First-principles data

Q: What does HSE06 give for SiO2 (Pm-3m)?
A: The computed lowest direct bandgap is 7.37 eV.
When SiO2 (P42/mnm) is measured, the optical gap is 8.75 eV (single crystal, 290 K, optical absorption threshold).

Task: estimate the HSE06+D3 result for Cu4BiAsI4 (R3m).
Answer: computed bandgap 0.9 eV